Calculated properties

- ZrCuCsS₃ [No. 63]: MS2 cell volume per atom 23.9 Å3/atom
- ErAG garnet: MS2 enthalpy of formation -3.40 eV per atom
- Ga₂Y [No. 191]: revPBE+D3 enthalpy of formation -0.73 eV per atom; vs measured: formation enthalpy -204 kJ/mol, or -0.706 eV per atom (give or take 0.024, by direct synthesis calorimetry)
- YNaTe₄O₁₀ [No. 133]: r2SCAN+rVV10 cell length a 8.914 Å, lattice parameter c 13.354 Å; vs measured: a = 8.934, c = 13.485 Å (298 K, diffraction)
- rock-salt zirconium monocarbide [No. 225]: GGA-PBEsol B0 237 GPa; vs measured: bulk modulus 214.2 GPa (NaCl type (B1), 298 K, porous sample, density 6.118 g/cm3)
- delta-caesium lead iodide [No. 62]: GGA-PBE cell length a 10.892 Å, b 4.890 Å, lattice parameter c 18.203 Å; vs measured: a = 10.45, b = 4.796, c = 17.76 Å (295 K, diffraction, on the paper's own axes)
- marcasite iron ditelluride: r2SCAN-L Fe spin moment 0.00 μ_B
- monoclinic germanium phosphide: AM05 (remark: it relaxed far from the starting structure) computed band gap 1.62 eV; vs measured: band gap 0.9 eV
- zabuyelite (Li2CO3) [C2/c]: revPBE cell volume per atom 10.7 Å3/atom; vs measured: volume 9.88 Å³/atom (diffraction)
- Heusler GaVCo₂: r²SCAN cell volume per atom 11.5 Å3/atom; vs measured: volume 12.08 Å³/atom (diffraction)
- Cd₂EuP₂ [No. 164]: vdW-DF3-opt2 cell volume per atom 22.6 Å3/atom
- AlTa₄C₃ MAX phase: BLYP isotropic shear modulus 136 GPa, effective isotropic Young modulus Y 338 GPa, polycrystalline Poisson's ratio ν 0.239, c11 403 GPa, c12 136 GPa, c13 132 GPa; vs measured: shear modulus 132 GPa (β, 413 MAX phase), Young's modulus 324 GPa, Poisson's ratio 0.23 (β)